We ran GW (G0W0 from r2SCAN) on marcasite RuP2 and found that its calculated electronic band gap is 0.9 eV. In experiments on RuP2 (Pnnm), the band gap is 1.0 eV (powder, 300 K, handbook value).
When BiPtCa (space group #186) is calculated with r2SCAN, the formation enthalpy is -0.8 eV per atom.
When Ca4Ag3Al (space group Pmm2) is calculated with r2SCAN, the imaginary dielectric function ε_2 (interband only) at 0.5 eV is 88, the imaginary dielectric function ε_2 (interband only) at 0.75 eV is 45, the imaginary dielectric function ε_2 (interband only) at 1 eV is 25, the imaginary dielectric function ε_2 (interband only) at 1.25 eV is 17, the imaginary dielectric function ε_2 (interband only) at 1.5 eV is 17 and the imaginary dielectric function ε_2 (interband only) at 2 eV is 9.1.
When TiLaCaO4 (space group #39) is calculated with r2SCAN+U, the calculated electronic band gap is 0.9 eV.
We ran r2SCAN on Y4Ni2SnGe4 (space group C2/m) and found that its average interband contribution to Im(ε) in the 800–2500 nm range is 35.
We ran r2SCAN+rVV10 shifted to the HSE06 gap on NpU2Rb3Se6 (space group #12) and found that its index of refraction at 589 nm along a principal axis tilted 14° from b is 1.95, its refractive index at 589 nm in a direction 14° from the a axis is 2.03 and its RI (λ = 589 nm, ⊥ ab plane) is 2.23.
We ran r2SCAN on Ag2MgLa8 (space group #12) and found that its volume-normalised absorption cross-section of a small spherical particle in water over 400–700 nm is 19 μm²/μm³ and its volume-normalised absorption cross-section of a small spherical particle in water over 700–1350 nm is 3.8 μm²/μm³.
We ran r2SCAN+rVV10 on talc-1A (Mg3Si4O12H2) and found that its per-atom electron population of the occupied H(1s) states is 0.3, its occupied H 1s band center relative to the valence band maximum is -5.02 eV, its per-atom electron population of the occupied Si(3p) states is 0.9, its occupied Si 3p band center relative to the valence band maximum is -4.33 eV, its per-atom electron population of the occupied O(2p) states is 5.3 and its occupied O 2p band center relative to the valence band maximum is -2.35 eV.